First-principles data

formula & symmetry & case & lab value & functional & V/N [Å³ per atom] \\
\hline
WS$_3$ & P4/nmm & - & - & PBEsol & 29.1 \\
MoP & P6$_3$/mmc & +3% biaxial strain in the (0001) plane & unstrained MoP (P-6m2): volume = 14.35 Å³/atom (diffraction) & SevenNet-l3i5 (machine-learned potential) & 14.9 \\
Na$_2$Zn$_2$CS & P4mm & - & - & LDA & 15.4 \\
Bi$_{2}$MgSn & R3m, rhombohedral & - & - & PBE & 38.2 \\
CoNiAl$_2$ & Pmm2 & -0.5% uniaxial strain along [001] & - & PBE & 12.4 \\
LaRu$_2$BiO$_6$ & R32 & - & - & PET-OMat-S (machine-learned potential) & 12.4 \\
BaCoOSe & Cmcm & - & - & PBEsol & 19.7 \\
δ-TiCu & - & +2.4% uniaxial strain along [100] & unstrained TiCu (P4/mmm): volume = 14.08 Å³/atom (diffraction) & PBEsol & 13.7 \\
ordered CdS$_{0.5}$Te$_{0.5}$ & R3m & - & - & PBE & 31.4 \\
ScNbSe4 & P-6m2 & - & - & optB88-vdW & 23.9 \\
Pb$_3$Sn$_2$Se$_2$Te$_3$ & I4mm & - & - & PET-OMat-S (machine-learned potential) & 32.6 \\
PTaF$_8$ & Cmmm & - & - & PBE+D3(BJ) & 15.6 \\